First-principles data

Q: What does DFT (r2SCAN) give for Sc2FeCo3 (space group R-3m)?
A: The magnetic moment is 0.84 μ_B/atom.

Q: What does PBE+U give for K₂MnPoO₆ (space group Fm-3m)?
A: The V/N is 13.6 A^3/atom.

Q: What does DFT (r2SCAN) give for Gd2Mg3Tl3 (space group Fmmm)?
A: The magnetic moment is 0.00 μ_B/atom.

Task: estimate the r2SCAN+rVV10 result for BiOI (bismuth oxyiodide) (space group I4/mmm).
Answer: magnetic moment 0.00 μ_B/atom

Q: What does r2SCAN+rVV10 give for KAsTeO₆ (space group P312)?
A: The calculated bandgap energy is 3.80 eV.

Q: What does DFT-PBE give for Eu₄O₃Cl₂ (space group P-3m1)?
A: The magnetic moment is 0.00 μ_B/atom.

When CsBF4 (Pnma) is measured, the volume is 18.12 Å³/atom (diffraction).
Q: What does r2SCAN0 give for CsBF₄ (cesium tetrafluoroborate) (space group I4₁/amd)?
A: The V/N is 16.9 A^3/atom.

Task: estimate the DFT (r2SCAN) result for VOs (space group Pm-3m).
Answer: site magnetic moment (max.) 0.82 μB, net magnetization 0.31 T, unsigned degree of spin polarisation at E_F 65 % and magnetic energy difference ΔE = E_other − E_FM (lowest-energy other order) 46 meV per magnetic atom

Task: estimate the hybrid DFT (HSE06) result for Li₅Cu₃Re₈O₃₂ (space group P3).
Answer: heat of formation -1.63 eV atom⁻¹

Task: estimate the DFT (r2SCAN) result for ordered Cs₁.₅Rb₀.₅Te (space group Pmc2₁).
Answer: heat of formation -1.24 eV atom⁻¹

Task: estimate the DFT (r2SCAN) result for BiGaIrO6 (space group P312).
Answer: V/N 12.5 A^3/atom

Task: estimate the DFT (r2SCAN) result for TlBCl₄ (space group I4₁/amd).
Answer: magnetic moment 0.00 μ_B/atom

Task: estimate the DFT-PBE result for MgBe₂Cl₆ (space group P-4n2).
Answer: magnetic moment 0.00 μ_B/atom

Task: estimate the hybrid DFT (HSE06) result for Tl₃PaSe₄ (space group I-43m).
Answer: calculated bandgap energy 1.18 eV

When KYbO2 (R-3m) is measured, the saturation moment per atom is 0.3675 μB (powder, 0.54 K, pulsed-field magnetization).
Task: estimate the DFT (r2SCAN) result for KYbO₂ (space group R-3m).
Answer: site magnetic moment (max.) 0.91 μB, net magnetization 0.19 T and magnetic energy difference ΔE = E_other − E_FM (lowest-energy other order) 0.0 meV per magnetic atom

Task: estimate the DFT-PBEsol result for CsW₂O₆ (space group Fd-3m).
Answer: V/N 15.3 A^3/atom

Q: What does DFT (r2SCAN) give for Li₃AsF₆ (space group C2/m)?
A: The magnetic moment is 0.00 μ_B/atom.

In experiments on GdN (Fm-3m), the saturation moment per atom is 3.5 μB. In experiments on GdN (Fm-3m), the ordered moment is 7 μB (film, 79.4 nm, for Gd, SQUID saturation magnetisation).
Task: estimate the DFT (r2SCAN) result for NaCl-type gadolinium nitride.
Answer: site magnetic moment (max.) 6.93 μB, net magnetization 2.65 T, unsigned degree of spin polarisation at E_F 100 % and magnetic energy difference ΔE = E_other − E_FM (lowest-energy other order) 7 meV per magnetic atom

Task: estimate the DFT-PBE result for Ca₂MnGe₂ (space group P4/mbm).
Answer: density ρ 4.21 g cm⁻³, energy relative to competing phases 152 meV/atom, cohesive energy 3.42 eV atom⁻¹ and DOS at the Fermi level 0.50 per eV per atom

Task: estimate the r2SCAN+rVV10 result for KAsF₆ (potassium hexafluoroarsenate) (space group R-3).
Answer: magnetic moment 0.00 μ_B/atom

Q: What does DFT-PBE give for RbGd₃S₅ (space group Cmcm)?
A: The heat of formation is -1.95 eV atom⁻¹.

Task: estimate the DFT (r2SCAN) result for Sr₂NbO₄ (space group I4/mmm).
Answer: heat of formation -3.04 eV atom⁻¹

Q: What does DFT-PBE give for In2TiBr6 (space group Fm-3m)?
A: The magnetic moment is 0.00 μ_B/atom.

Task: estimate the the Hubbard-I limit (on PBEsol, with multiplets scaled to measurement) result for TmAg₄Zn (space group Cmc2₁).
Answer: Hubbard-I f-ion valence 3 and energy to transfer an electron from the valence band to the f shell (Hubbard-I) 1.3 eV